Simulation summary

formula & symmetry & system & functional & remark & result & measured \\
\hline
Y3CNS & P3m1 & - & hybrid DFT (HSE06) & - & V/N 17.4 A^3/atom & - \\
orthorhombic LiSc₂O₃ & Cmmm, No. 65 & - & DFT (r2SCAN) & - & magnetization M 0.00 Bohr magnetons per atom & - \\
(100)-oriented cubic YHfPd₆ surface & Fm3̄m, No. 225 & - & DFT (r2SCAN) & - & surface energy γ 1.92 J m⁻² & - \\
Rb6NaYZr2As6 & Ibam & - & DFT (r2SCAN) & - & theoretical bandgap 1.18 eV & - \\
rhombohedral Li₂Ca₈O₉ & R3̄m, No. 166 & - & DFT (r2SCAN) & - & E_form -3.02 eV/atom & - \\
(210)-oriented cubic WMo₂Tc surface & Fm3̄m, No. 225 & - & DFT (r2SCAN) & - & work function φ 4.04 eV & - \\
Sr3GeO & Pnma & - & DFT (r2SCAN) & - & V/N 25.8 A^3/atom & volume = 25.73 Å³/atom (diffraction) \\
hexagonal AlMoO₃ & P6̄m2, No. 187 & - & r2SCAN+U & - & E_form -2.65 eV/atom & - \\
tetragonal SrPb₄Te₅ & I4/m, No. 87 & - & DD-RSH-CAM with spin-orbit coupling & - & theoretical smallest vertical gap relative to the band gap E_g, both from DD-RSH-CAM 0.04 eV & - \\
rhombohedral Na₃CaFe₂(PO₄)₃ & R3̄c, No. 167 & - & r2SCAN+U & without LO-TO splitting & highest optical phonon frequency at Γ 1138 1/cm & - \\
tetragonal Sr₂Nd₄Y₂Bi₄O₆Te & I4mm, No. 107 & - & DFT (r2SCAN) & - & E_form -2.54 eV/atom & - \\
cubic Cs₂Ni₂W₃O₁₂ & P2₁3, No. 198 & temperature: 300 & Boltzmann equation in r2SCAN+U & without scattering by spins & directionally averaged κ_L at room temperature (BTE, r2SCAN+U) 0.77 W m⁻¹ K⁻¹; lattice thermal conductivity along the least conductive direction at room temperature (BTE, r2SCAN+U) 0.77 W m⁻¹ K⁻¹; lattice thermal conductivity anisotropy κ_max/κ_min at room temperature (r2SCAN+U, BTE) 1.00 & - \\
rhombohedral TiMo₂C₂ & R3̄m, No. 166 & spin-orbit: if heavy & r2SCAN with the coupling to phonons & - & γ (r2SCAN, with SOC correction if any) 12.79 mJ/(mol K²) & - \\
wurtzite beryllium telluride & P6₃mc, No. 186 & - & HSE06+D3 & - & magnetization M 0.00 Bohr magnetons per atom & - \\
tetragonal ScMgAl₂ & P4/mmm, No. 123 & spin-orbit: if heavy & phonons alone in r2SCAN, at 300 K & - & phonon-limited electrical resistivity at room temperature (r2SCAN, including any spin-orbit correction) 7.49 uOhm cm; electron MFP at room temperature (r²SCAN, incl. SOC correction if any) 22.0 nm & - \\
orthorhombic GaSbS & Pbam, No. 55 & - & r2SCAN+rVV10 & - & maximum phonon frequency ω_max at the Gamma point (no NAC) 348 1/cm; ν (strongest IR line) 253 1/cm; IR intensity ratio I_max/ΣI 43 %; integrated molar absorption coefficient of the strongest IR line 314 km/mol per formula unit; volume-normalized sum of all IR mode intensities 9.38 km/mol per Å³ & - \\
tetragonal MgGa₂GeSb₄ & I4̄2m, No. 121 & - & hybrid DFT (HSE06) & - & theoretical bandgap 0.76 eV & - \\
PbCu6O8 & Fm-3m & - & r2SCAN+U & - & E_form -0.84 eV/atom & - \\
chalcopyrite copper aluminum disulfide & I4̄2d, No. 122 & - & SCAN & - & density 3.52 g/cm3 & density = 3.47 g/cm³ (chalcopyrite) \\
tetragonal LiAu₅Si & P4/mmm, No. 123 & - & r2SCAN, from the Fermi surface & - & mean intraband plasma frequency 7.00 eV & - \\
monoclinic Hf₅O₂N₅ & C2/m, No. 12 & - & isotropic Eliashberg theory in r2SCAN & - & superconducting critical temperature T_c from the isotropic Eliashberg equations 0.3 K & - \\
monoclinic Be₃Si₂O₇ & P2₁, No. 4 & - & DFT (r2SCAN) & - & shear modulus G 90 GPa; E-modulus 215 GPa & - \\
orthorhombic Pd₅Al₃ & Pbam, No. 55 & - & DFT (r2SCAN) & - & density 8.91 g/cm3; signed distance to the hull of all other phases (positive above) 0 meV per atom; cohesive energy (E_coh) 4.76 eV/atom; electronic density of states at the Fermi level N(E_F) 0.35 per eV per atom & density = 9.073 g/cm³ (X-ray) \\
monoclinic mercury sulfide & C2/c, No. 15 & - & DFT (r2SCAN) & - & magnetization M 0.00 Bohr magnetons per atom & - \\
tetragonal Co₂AlGe₂ & P4/nmm, No. 129 & - & r2SCAN+rVV10 & - & blueshift of the highest-frequency Raman-active mode under 1% linear compression 19.9 1/cm & - \\
hexagonal ZnPt₃O₇ & P6₃, No. 173 & - & DFT (r2SCAN) & - & B_0 83 GPa & - \\
cubic NiCu₇ & Fm3̄m, No. 225 & - & phonons alone in r2SCAN, at 300 K & - & electron MFP at room temperature (r²SCAN, incl. SOC correction if any) 38.1 nm; electron-phonon resistivity ρ_e-ph at room temperature 2.78 uOhm cm & - \\
rhombohedral MgW₆O₁₂ & R3, No. 146 & - & DFT (r2SCAN) & - & density 8.98 g/cm3; cohesive energy (E_coh) 6.55 eV/atom & - \\
InGeS & P-3m1 & carriers: holes & full matrix elements in PBEsol, on HSE06's bands & - & hole mobility μ_h (full matrix elements) 260 cm² V⁻¹ s⁻¹ & - \\
(110)-oriented cubic Fe₃Pd surface & Fm3̄m, No. 225 & - & DFT (r2SCAN) & - & work function φ 4.65 eV & - \\
monoclinic CsHf₂Zr₄As₃Te₆ & C2/m, No. 12 & - & DFT (PBEsol) & - & product of bulk resistivity and electron mean free path 31.0 10⁻¹⁶ Ω m²; product of bulk resistivity and mean free path along the most favourable axis 20.7 10⁻¹⁶ Ω m²; charge-current spin polarization P_j (majority spin positive) 0.00 %; intermediate plasma frequency ω_p normalized to the smallest ω_p 10.7 & - \\
cubic indium bismuthide & Fm3̄m, No. 225 & - & DFT (r2SCAN) & - & magnetization M 0.00 Bohr magnetons per atom & - \\